Computed values

Cs2KMoF6 [Fm-3m]; BEEF-vdW; calculated largest energy gap near the Fermi level: 2.333 eV; calculated E_gap (HOMO-LUMO): 2.333 eV
CuAu-type NbIr, Li incorporated on the Ir sublattice, 1 out of 16; r2SCAN+SOC (remark: doubtful: it includes the strain energy of another functional's geometry); substitution energy E_sub: 1.61 eV
SiC [P3m1], W substituting for Si (site 1 of 5), 1 in 20; r2SCAN; lattice constant a: 3.095 Å; unit cell dimension c: 12.69 Å; average of the 4 shortest interatomic distances from the doping site: 2.021 Å; per-atom volume change ΔV/V0: 2.007 %
Ba4SbBr5(010) surface [C2/m], film 9.8 angstroms in thickness; PET-MAD-S 1.6 (machine-learned potential); E_surf: 0.34 J/m²
In2Ga3AsSb4(11-20) surface [R3m], film 4.4 angstroms in thickness; PBEsol; EA: 3.83 eV
Zr5Pb3Sn [P63/mcm], In incorporated on the Sn sublattice, 1 out of 4; PBEsol; density of states within about 0.4 eV of the Fermi energy: 0.625 states/eV per atom
wolframite indium tantalate [P2/c], Si incorporated on the O sublattice (next to 1 In and 2 Ta), 1 out of 16; BLYP; calculated largest energy gap near the Fermi level: 1.536 eV; calculated E_gap (HOMO-LUMO): 1.074 eV
BaLa3Te4 [Cmmm]; r2SCAN; density of states within about 0.4 eV of the Fermi energy: 0.562 states/eV per atom
HfTiSb [P4/nmm], neutral Ti monovacancy, supercell of 24 atoms; BLYP; density of states within about 0.4 eV of the Fermi energy: 0.717 states/eV per atom
Hf4AlP [I422], Nb incorporated on the Hf sublattice, 1 out of 16; HSE06; density of states within about 0.4 eV of the Fermi energy: 0.309 states/eV per atom
VSe (vanadium monoselenide) [Cmcm], Mo incorporated on the vanadium sublattice, 1 out of 16; WC; total spin moment ms of the cell: 1 μ_B; max. atomic spin moment ms: 2.368 μ_B
RbRuCl6 [R-3m]; r2SCAN; max. atomic spin moment ms: 1.898 μ_B
TlFeF6 [R-3], neutral Li interstitial, 32-atom cell; HSE06; calculated largest energy gap near the Fermi level: 3.659 eV; calculated E_gap (HOMO-LUMO): 0.000 eV; total spin moment ms of the cell: 19 μ_B; max. atomic spin moment ms: 4.285 μ_B
Lu6WO12 [R-3]; r2SCAN; lattice constant a: 9.630 Å; unit cell dimension c: 9.141 Å [measured: a = 9.618, c = 9.145 Å (powder)]
Cu8Al, (100) film, about 8 Å thick ({110} on the underlying cubic axes), with Ni for the outermost Cu; r2SCAN (remark: doubtful); density of states within about 0.2 eV of the Fermi energy: 0.717 states/eV per atom
TiHf2NbC4(11-20) surface [R3m], film 8.0 angstroms in thickness; r2SCAN; E_surf: 3.62 J/m²
KCu2TaSe4 [Pm], neutral Ar at an interstitial site, supercell of 32 atoms; r2SCAN; maximum host-atom displacement: 1.504 Å
WMo3Se4Te4 [Cm], sheet, 1 layer; r2SCAN+D3(BJ)-ATM (remark: doubtful); EA: 4.28 eV
Zr2S3(010) surface [C2/m], film 16.1 angstroms in thickness; HSE06; calculated bandgap: 0.00 eV
ordered AlAs0.5Sb0.5(010) surface [Pmc21], film 21.7 angstroms in thickness; HSE06; EA: 3.90 eV
SiO2 [P212121]; DD-r2SCANH; calculated largest energy gap near the Fermi level: 10.52 eV; calculated E_gap (HOMO-LUMO): 10.52 eV [measured: SiO2 (amorphous, fused silica): band gap 9.0 eV (298 K)]
ZnIn6P5As2 [C2], close pair; CHGNet 0.3.0+D3(BJ) (machine-learned potential); energy change ΔE on forming the pair from isolated defects: 0.171 eV
CoO8Cl2 [R-3], free-standing 2D crystal, 1-layer slab; HSE06; magnetic moment per atom: 0.27 μB per atom
V5Pt4Ni [P4/mmm], (101) surface, 5.3 Å film; HSE06; density of states within about 0.2 eV of the Fermi energy: 0.625 states/eV per atom